DFT results

[r2SCAN+rVV10] TlCaSeI (space group #160): volume = 33 Å^3/atom
[MACE-MPA-0 (machine-learned potential)] RhV₄ (space group #12): Hill-averaged shear modulus GH = 71.16 GPa, E_VRH = 191.6 GPa, isotropic Poisson ratio (VRH) = 0.346, longitudinal sound speed in the polycrystalline material = 6.363 km s⁻¹, polycrystalline transverse sound velocity = 3.087 km s⁻¹, Debye temperature from elastic constants = 432.2 K
[PET-OMat-S (machine-learned potential)] CuS (space group P63mc), +1.2% biaxial strain in the (0001) plane: volume = 18 Å^3/atom; vs experiment: unstrained CuS (P63/mmc): volume = 17.01 Å³/atom (diffraction)
[PET-MAD-S 1.6 (machine-learned potential)] Ba₄H₄IBr₃ (space group #107): lowest zone-center optical phonon frequency (negative if imaginary) = 63.67 cm⁻¹
[r²SCAN] Sr₄Po₃S (space group #221): volume = 37 Å^3/atom
[r²SCAN] Na4Sn2Se3STe2 (space group P1): electron effective mass = 0.43 m_0
[r2SCAN+rVV10] Zn₃HgMgS₃Te₂ (space group #8): harmonic average of the effective mass of holes over crystal directions = 0.411 m_0
[GGA-PBEsol] VWGe₂Si₂ (space group #8): volume = 14 Å^3/atom
[PET-OMAD-S+D3(BJ) (machine-learned potential)] stannite SnZnCu₂Se₄: κl,avg (300 K) = 6.859 W/m-K, in-plane (⊥ c) lattice thermal conductivity at room temperature = 7.069 W/m-K, lattice thermal conductivity in the c direction at room temperature = 6.440 W/m-K, average lattice thermal conductivity of the isotopically pure crystal at room temperature = 6.980 W/m-K; vs experiment: thermal conductivity = 3.2 W/(m K) (stannite, 298 K)
[SevenNet-l3i5 (machine-learned potential)] Na6OTe2 (space group P-3m1): volume = 24 Å^3/atom
[GGA-PBEsol] Sr₂Se₃S₃ (space group #1) (remark: doubtful): electron effective mass = 0.42 m_0
[PET-OMat-S+D3(BJ) (machine-learned potential)] GeSiO₄ (space group #109), uniaxially strained by +1% along [110]: κl,avg (300 K) = 26.98 W/m-K, in-plane (⊥ c) lattice thermal conductivity at room temperature = 22.83 W/m-K, lattice thermal conductivity in the c direction at room temperature = 35.30 W/m-K, average lattice thermal conductivity of the isotopically pure crystal at room temperature = 27.81 W/m-K